Formula; Symmetry; System; experiment; Method; Remark; Result
ordered ScZr0.5Ti0.5Ag4; I4/mmm, #139; -; -; AM05; doubtful: it includes the strain energy of another functional's geometry; enthalpy of formation -0.17 eV/atom
Pd2Ag2Al; I4/mmm; -; -; EAM (force field); "doubtful: it relaxed to a cell whose proportions differ from the given one's by over 8%; without LO-TO splitting"; maximum zone-center phonon frequency (no LO-TO splitting) 284 cm-1
CuTaTiV; Ama2, #40; -; -; SevenNet-0 (machine-learned potential); -; average volume per atom 15.2 Å³ per atom
AsISr2; R-3m, #166; +3% uniaxial strain along [1-100]; -; CHGNet 0.3.0+D3(BJ) (machine-learned potential); -; minimum optical phonon frequency ω_min at the Γ point (imaginary modes negative) 66.22 cm-1
Cd3MoN4; Pmn2_1, #31; -; -; LDA; doubtful: it includes the strain energy of another functional's geometry; enthalpy of formation -0.12 eV/atom
Ca4Pt; P2/m; -; -; PET-OMat-S (machine-learned potential); without LO-TO splitting; maximum zone-center phonon frequency (no LO-TO splitting) 199 cm-1
ordered In0.6Ga0.2Al0.2P; R3m, #160; -; -; r2SCAN; -; electron effective mass m* 0.14 m₀
O6PbSnSr2; P2_1/c, #14; at 8 GPa; -; PBEsol; -; minimum optical phonon frequency ω_min at the Γ point (imaginary modes negative) 81.87 cm-1
Cd3S4Sn; P4/mmm, #123; -; -; LDA; -; theoretical electronic band gap 0.00 eV
As2BeGe; I-42d, #122; -; -; OFR2; -; average volume per atom 19.7 Å³ per atom
MgO6P2; C2/m, #12; -; -; LDA; -; theoretical minimum vertical band gap 5.302 eV
AlBaGaS4; P4/nbm, #125; -; -; PET-OMat-S (machine-learned potential); -; enthalpy of formation -1.35 eV/atom
K2O6SnW; Fm-3m, #225; -; -; HSE06; -; theoretical electronic band gap 4.48 eV
CaGaZn; P6_3/mmc, #194; -; -; HSE06; -; minimum optical phonon frequency ω_min at the Γ point (imaginary modes negative) 33.07 cm-1
ordered Cs0.5K0.5TlO; Cm, #8; -; -; MACE-MPA-0 (machine-learned potential); -; bulk modulus B 17 GPa
Nb3Pd; P4/mmm; -; -; TPSS; -; enthalpy of formation -0.10 eV/atom
CsPbBr3; Cmcm; +3.6% biaxial strain in the (010) plane; -; HLE17; -; theoretical minimum vertical band gap 3.514 eV
Pd2Ta; Immm, #71; -; -; PBEsol; -; "near-Fermi-level density of states (DOS, window half-width ≈ 0.2 eV) 0.584 states/eV per atom; Fermi-surface average of v_F 5.297 10⁵ m/s; isotropically averaged Drude plasma energy 5.627 eV; direction-averaged ρλ 9.116 10⁻¹⁶ Ω m²"
As2B2BaO7; R32, #155; -; -; PET-OMAD-S (machine-learned potential); -; bulk modulus B 87 GPa
Al4As4GaInP2; Cm, #8; +3% biaxial strain in the (100) plane; -; r2SCAN; -; "maximum distance from In to its first-shell neighbors 2.659 Å; lattice strain Δd/d_0 of the (100) planes -1.414 %"
Cd6S5Se; P-62m, #189; -; -; LDA; -; electron effective mass m* 0.09 m₀
BiO5V; C2/c, #15; -0.75% biaxial strain in the (001) plane; -; PET-OMat-S+D3(BJ) (machine-learned potential); -; average volume per atom 15.7 Å³ per atom
Al7As4P3; R3m, #160; -; -; PBEsol; -; "v_t (polycrystal) 3.645 km s⁻¹; Debye characteristic temperature from elastic data 432.4 K"
C5Sc8Si; I-4, #82; -; -; HSE06; -; energy relative to the composition-weighted average of Sc4C3 and Sc4Si3 in their I-43d forms 121.3 meV/atom
BiCuK2; Cmcm, #63; -; -; r2SCAN; -; hole effective mass m_h* harmonically averaged over directions 1.290 m₀
Ca2ZrMnO6; Fm-3m; -; -; PET-OMat-S (machine-learned potential); not the ground state; bulk modulus B 164 GPa
GaAlB2P4; Amm2; -1% biaxial strain in the (001) plane; -; vdW-DF2; without LO-TO splitting; maximum zone-center phonon frequency (no LO-TO splitting) 639 cm-1
CSi6Sn3; Imm2, #44; -; -; HSE03; -; theoretical electronic band gap 0.00 eV
Mg2Se4Si; I-42m, #121; -; -; HSEsol+SOC; -; theoretical electronic band gap 3.55 eV
Pt; Fm-3m; +2.25% biaxial strain in the (111) plane; "unstrained Pt (Fm-3m): resistivity = 10.5 μΩ cm (polycrystal, 293 K, handbook value), electron–phonon coupling constant = 0.6 (empirical, from tunnelling, Tc and specific heat); unstrained Pt (cubic, Fm-3m): resistivity = 10.5 μΩ cm (293 K)"; r2SCAN; -; "ρ_ph(300 K) in the ab plane 12.16 μΩ·cm; c-axis electron-phonon resistivity at 300 K 10.09 μΩ·cm; electron-phonon coupling parameter 0.840; electron mean free path λ (300 K) 4.781 nm"
Ag3Ni2; R-3m, #166; on the lattice of Pt2Ag3; -; HISS; -; net magnetic moment μ 0.44 Bohr magnetons per atom
Br6K2LaRb; R3, #146; -; -; PBEsol; -; theoretical electronic band gap 4.18 eV